First-principles data

We ran GFN1-xTB (tight binding) on cubic ordered Si0.625Ge0.375 (P-43m) and found that its bulk modulus is 79 GPa.
When ZnHgS2 (Cm) is calculated with PET-OMat-S (machine-learned potential), the bulk modulus is 58 GPa.
When monoclinic ordered GeSe0.5Te0.5 (Cm) is calculated with PET-OMat-S (machine-learned potential), the bulk modulus is 33 GPa. In the lab, GeSe0.5Te0.5 (alloy, R3m) shows a bulk modulus of 43 GPa (synchrotron powder XRD in a diamond anvil cell).
When rhombohedral PbSi2N4 (R3m) is calculated with PET-MAD-S 1.6 (machine-learned potential), the bulk modulus is 163 GPa.